DFT results

Formula; Symmetry; measured; Theory; Remark; Result
rhombohedral RbBaCl3; R3c, #161; -; HSE06; -; "calculated min. direct gap 6.51 eV; bandgap calculated with spin–orbit coupling (SOC) 6.48 eV"
monoclinic CdGa2Br2Cl2; C2/m, #12; -; r2SCAN+rVV10; -; calculated min. direct gap 2.87 eV
monoclinic C10H18Al2N2O12; C2, #5; -; HSE06; -; "calculated min. direct gap 6.67 eV; bandgap calculated with spin–orbit coupling (SOC) 6.62 eV"
PdAuF5; C2/c; -; HSE06; -; calculated min. direct gap 1.72 eV
Na2FeTeO6; R3; -; HSE06; -; "calculated min. direct gap 1.67 eV; bandgap calculated with spin–orbit coupling (SOC) 1.55 eV"
trigonal KTlRhF6; P312, #149; -; r2SCAN; -; "calculated min. direct gap 0.41 eV; bandgap calculated with spin–orbit coupling (SOC) 0.21 eV"
monoclinic BiSI; P21/m, #11; BiSI (Pnma): smallest direct gap 1.63 eV (room-temperature photoluminescence peak), band gap 1.59 eV; HSE06; -; "calculated min. direct gap 2.40 eV; bandgap calculated with spin–orbit coupling (SOC) 1.32 eV; calculated smallest same-k valence-to-conduction gap with SOC 1.48 eV"
triclinic C14H12N4; P-1, #2; -; HSE06; -; "calculated min. direct gap 3.51 eV; bandgap calculated with spin–orbit coupling (SOC) 3.50 eV"
trigonal Ba3MgSi2O8; P-3, #147; -; HSE06; -; "calculated min. direct gap 6.61 eV; bandgap calculated with spin–orbit coupling (SOC) 6.59 eV"
orthorhombic HSO3F; P212121, #19; -; HSE06; -; "calculated min. direct gap 8.40 eV; bandgap calculated with spin–orbit coupling (SOC) 8.40 eV"
orthorhombic KNpTaO6; Imma, #74; -; HSE06; -; calculated min. direct gap 3.45 eV
monoclinic Tl2Sm2NpS6; C2/m, #12; -; HSE06; 4f levels left out; calculated min. direct gap 2.29 eV
Rb3ScU2Se6; C2/m; -; HSE06; -; calculated min. direct gap 0.90 eV
tetragonal CsK3S2; P-4m2, #115; -; HSE06; -; "calculated min. direct gap 3.15 eV; bandgap calculated with spin–orbit coupling (SOC) 2.94 eV"
Li4Ca(BO3)2; Pnnm; -; HSE06; -; "calculated min. direct gap 6.70 eV; bandgap calculated with spin–orbit coupling (SOC) 6.68 eV"
monoclinic K3Ca2BiO6; C2/m, #12; -; HSE06; -; "calculated min. direct gap 3.47 eV; bandgap calculated with spin–orbit coupling (SOC) 3.37 eV; calculated smallest same-k valence-to-conduction gap with SOC 3.48 eV"
trigonal BaMo(PO4)2; P-3, #147; -; HSE06; -; calculated min. direct gap 2.11 eV
tetragonal Rb2TiCl4; I4/mmm, #139; -; HSE06; -; calculated min. direct gap 2.74 eV
Tl5Te2At; I4/mcm; -; r2SCAN+rVV10; -; "calculated min. direct gap 0.45 eV; bandgap calculated with spin–orbit coupling (SOC) 0.22 eV; calculated smallest same-k valence-to-conduction gap with SOC 0.22 eV"
K3Mn2Br2Cl5; I4/mmm; -; HSE06; -; calculated min. direct gap 5.44 eV
trigonal Cs3As2Br6Cl3; P-3m1, #164; -; HSE06; -; "calculated min. direct gap 2.71 eV; bandgap calculated with spin–orbit coupling (SOC) 2.68 eV"
trigonal FrSc(SeO4)2; P-3, #147; -; HSE06; -; "calculated min. direct gap 6.32 eV; bandgap calculated with spin–orbit coupling (SOC) 6.15 eV; calculated smallest same-k valence-to-conduction gap with SOC 6.24 eV"
C10H12N2O2; P-1; -; HSE06; -; "calculated min. direct gap 3.57 eV; bandgap calculated with spin–orbit coupling (SOC) 3.56 eV"
monoclinic InAl3N4; Cm, #8; -; HSE06; -; "calculated min. direct gap 3.50 eV; bandgap calculated with spin–orbit coupling (SOC) 3.50 eV"